Computed values

With DFT-r2SCAN, we obtain for neutral Hf on the Ta site (Hf_Ta) in cubic HfTa3C4 (Pm-3m) (32-atom cell, from the pure elements) a formation enthalpy of -1.1 eV.
Calculations on hexagonal K3Mo2O7I (P63/mmc) with LAK (remark: doubtful: it includes the strain energy of another functional's geometry) yield a heat of formation of -2.3 eV atom⁻¹.
Calculations on tetragonal Nb4NiSn (P4/mcc) with SevenNet-0 (machine-learned potential) yield a GH of 28.22 GPa, a Young's modulus (Voigt–Reuss–Hill average) of 80.24 GPa, a stiffness matrix element C11 of 180.4 GPa, a stiffness matrix element C12 of 159.4 GPa, a stiffness matrix element C13 of 155.8 GPa and a stiffness matrix element C33 of 262.1 GPa.
When Mo0.5W0.5Se2 (monolayer, P63/mmc) is measured, the optical gap is 1.57 eV (monolayer, 300 K, photoluminescence). With PBE0, we obtain for a neutral Se vacancy (next to 3 W) in WMoSe4 (P-6m2) (24-atom cell) a computed width of the largest electronic gap close to EF of 1.799 eV and a computed energy of the lowest unoccupied state relative to the highest occupied state of 1.799 eV.
Calculations on a neutral Al-site vacancy (V_Al) (site 1 of 4) in trigonal Al4Te2SeS (P3m1) (32-atom cell, from the pure elements) with PBE+D3 (remark: doubtful: it includes the strain energy of another functional's geometry) yield a formation enthalpy of 1.4 eV.
Calculations on orthorhombic Al3P2As (Imm2) with HSE06@PBE yield a computed smallest valence-to-conduction band gap at the same k-point of 2.308 eV.
Calculations on tetragonal CSi3 (P-4m2) with DFT-PBE yield a near-Fermi-level density of states (DOS, window half-width ≈ 0.4 eV) of 0.102 states/eV per atom.
Calculations on trigonal GaAlNAs (P3m1) with DFT-PBEsol yield a near-Fermi-level density of states (DOS, window half-width ≈ 0.2 eV) of 0.146 states/eV per atom and a mean Fermi velocity ⟨vF⟩ of 4.366 10⁵ m/s.
With DFT-PBE, we obtain for the (010) facet of monoclinic InGa4AlN6 (Cm) (9.8 Å film) an ionisation energy of 6.0 eV.
Measurements on Si0.5Ge0.5 (alloy, amorphous) find an optical gap of 1.43 eV (film, hydrogenated a-Si,Ge:H, about 50 at.% Ge, magnetron sputtered, Tauc plot). Calculations on the (11-20) facet of hexagonal ordered Si0.5Ge0.5 (P-6m2) (11.7 Å film, hydrogen-capped) with PBEsol0 yield a computed band gap of 2.3 eV.
Calculations on the (11-20) facet of trigonal Hf2P2S (P-3m1) (3.8 Å film) with DFT-PBEsol yield a work function Φ of 4.5 eV.
Calculations on a neutral O-site vacancy (V_O) (site 4 of 4) in rhombohedral MgZn5O6 (R3) (24-atom cell, from the pure elements) with DFT-PBEsol yield a formation enthalpy of 3.9 eV.
With DFT-r2SCAN, we obtain for the (100) facet of tetragonal zirconia (P42/nmc) (9.0 Å film) a nearest-neighbor distance averaged over all atoms of 2.061 Å, a film thickness (nucleus to nucleus) of 7.331 Å and a smallest interatomic separation of 2.018 Å.
Calculations on the (010) facet of monoclinic GaAl3PSb3 (Cm) (10.6 Å film) with DFT-HSE06 yield an electron affinity (EA) of 4.2 eV.
Calculations on a 2D sheet of orthorhombic GaTeCl (Pnnm) (2 layers) with DFT (LDA) (remark: doubtful) yield an average electron effective mass of 0.23 mₑ.
With PET-OMat-S (machine-learned potential), we obtain for a neutral In-site vacancy (V_In) in rhombohedral InAlO3 (R3c) (40-atom cell, from the pure elements) a formation enthalpy of 7.6 eV.
Calculations on the (111) surface of Fe (Im-3m) (12.7 Å film) with DFT-PBE yield a magnetic moment per atom of 2.1 μB per atom.
With PET-OMat-S (machine-learned potential), we obtain for the (100) facet of orthorhombic TaNbAsP (Imm2) (5.0 Å film) a surface formation energy of 2.3 J/m^2.
With DFT-PBEsol, we obtain for Ba4Cl3F5 (Pm) a mass per unit volume of 4.512 g/cm^3, a nearest-neighbor distance averaged over all atoms of 2.682 Å, a lattice parameter along the a axis of 7.018 Å, a cell length b of 4.334 Å, a lattice constant c of 9.088 Å and a conventional unit cell angle β of 91.71 deg.
Calculations on the (10-11) facet of rhombohedral GeSb2Se2Te2 (R-3m) (7.1 Å film) with DFT-r2SCAN yield a nearest-neighbor distance averaged over all atoms of 2.635 Å, a film thickness (nucleus to nucleus) of 6.938 Å and a smallest interatomic separation of 2.458 Å.
With HSE06@PBE, we obtain for the (10-10) surface of Li2HfF6 (P-31m) (4.3 Å film) an ionisation energy of 10.5 eV.
Calculations on tetragonal Ba2WTeO8 (I-4) with DFT-PBEsol yield an orientationally averaged electronic relative permittivity εr,∞ of 3.602, an isotropically averaged refractive index n(λ → ∞) of 1.898 and a signed birefringence (nε − nω) of 0.008.
As measured, bulk V2O5 (orthorhombic layered (Pmmn)) has an optical gap of 2.38 eV (optical reflectance). Calculations on a 2D sheet of alpha-vanadium pentoxide (1 layer) with DFT (LDA) yield a computed band gap of 2.1 eV.
With DFT-PBEsol, we obtain for a neutral Ta-site vacancy (V_Ta) (site 3 of 4) in hexagonal Ta5NbN6 (P-6) (36-atom cell) a near-Fermi-level density of states (DOS, window half-width ≈ 0.4 eV) of 0.196 states/eV per atom.
With HSEsol, we obtain for a Sb atom occupying a Ge lattice site (Sb_Ge) (site 1 of 2) in trigonal ordered Sn0.5Ge0.5C (P3m1) (25% Sb) a computed width of the largest electronic gap close to EF of 1.097 eV and a computed energy of the lowest unoccupied state relative to the highest occupied state of 0.000 eV.
Calculations on the (110) facet of zinc-blende Sn0.5Ge0.5 (6.5 Å film, hydrogen-capped) with PET-OMat-S (machine-learned potential) yield a surface energy referenced to the bulk and molecular H2 of 0.333 J/m^2.
With SevenNet-0 (machine-learned potential), we obtain for a Sb atom occupying a Cd lattice site (Sb_Cd) (4-fold site) in trigonal Cd2AsBr (P3m1) (1 in 18) a ΔE_sub of 0.3 eV.
With rev-vdW-DF2, we obtain for monoclinic PbHg2Zn3Se6 (Cm) (remark: doubtful: it includes the strain energy of another functional's geometry) a heat of formation of -0.4 eV atom⁻¹.
Calculations on a neutral O-site vacancy (v_O) (site 4 of 4) in orthorhombic VNb2TaO8 (Cmm2) (24-atom cell) with DFT-r2SCAN yield a near-Fermi-level density of states (DOS, window half-width ≈ 0.4 eV) of 0.342 states/eV per atom, a spin polarization near the Fermi level of 30.24 %, a total magnetization of the cell of 6.056 μ_B and a maximum local spin moment of 2.463 μ_B.
With DFT-PBE, we obtain for rock-salt titanium carbide a near-Fermi-level density of states (DOS, window half-width ≈ 0.2 eV) of 0.151 states/eV per atom and a mean Fermi velocity ⟨vF⟩ of 5.675 10⁵ m/s.
Calculations on the (100) facet of orthorhombic WOS (Cmmm) (10.4 Å film) with DFT-PBEsol yield a nearest-neighbor distance averaged over all atoms of 2.076 Å, a film thickness (nucleus to nucleus) of 9.550 Å and a smallest interatomic separation of 1.857 Å.
With PBE+U, we obtain for a N atom occupying an O lattice site (N_O) in rhombohedral barium titanate (16.7% N) a total magnetization of the cell of 1 μ_B and a maximum local spin moment of 0.805 μ_B.